crystal, space group, functional, remark, result, expt.
PdO, Fm-3m, r²SCAN linear response, -, linear-response magnon bandwidth W 435 meV; θCW (linear response) -802 K; spin-wave speed c from linear-response exchange parameters 168.4 km/s, -
Cu4MgHo, F-43m, DFT (r2SCAN), 4f moments left out, magnetization M 0.00 μB per atom, -
CuMnP, Pnma, hybrid DFT (HSE06), -, magnetization M 0.00 μB per atom, -
Cs3VO4, I-43m, DFT (r2SCAN), -, magnetization M 0.00 μB per atom, -
FeCu4S12, P2/m, DFT (PBE), -, formation enthalpy -0.11 eV/atom, -
TiMnCa2N4, R-3m, DFT (r2SCAN), -, formation enthalpy -1.23 eV/atom, -
Ti2Sc3K3O10, Cmcm, r²SCAN+rVV10, -, bulk elastic modulus 85 GPa, -
β-FeB, Pnma, DFT (r2SCAN), -, formation enthalpy -0.25 eV/atom, formation enthalpy -71.2 kJ/mol (orthorhombic)
Al2Be3C3, P6_3/mmc, DFT (PBE), -, volume 8.9 Å³ per atom, -
B1 BeO, -, hybrid DFT (HSE06), -, volume 5.9 Å³ per atom, BeO (P63mc): volume 6.90 Å³/atom (diffraction)
Cu5Te2, R-3m, rev-vdW-DF2, -, ρ 7.78 g cm⁻³; ΔE vs. competing phases 17 meV/atom; N(EF) 0.39 per eV per atom, -
Ba2SbBSe5, P2_1/m, r²SCAN+rVV10, -, magnetization M 0.00 μB per atom, -
MnLi2Br4, I4_1/amd, r²SCAN+U+rVV10, -, formation enthalpy -1.52 eV/atom, -
Fe2CeP2, I4/mmm, DFT (r2SCAN), -, formation enthalpy -0.87 eV/atom, -
rhombohedral CsGeCl3, -, HSEsol, -, calculated band gap 2.57 eV, -
Lu3SiC, Pm-3m, DFT (r2SCAN), -, magnetization M 0.00 μB per atom, -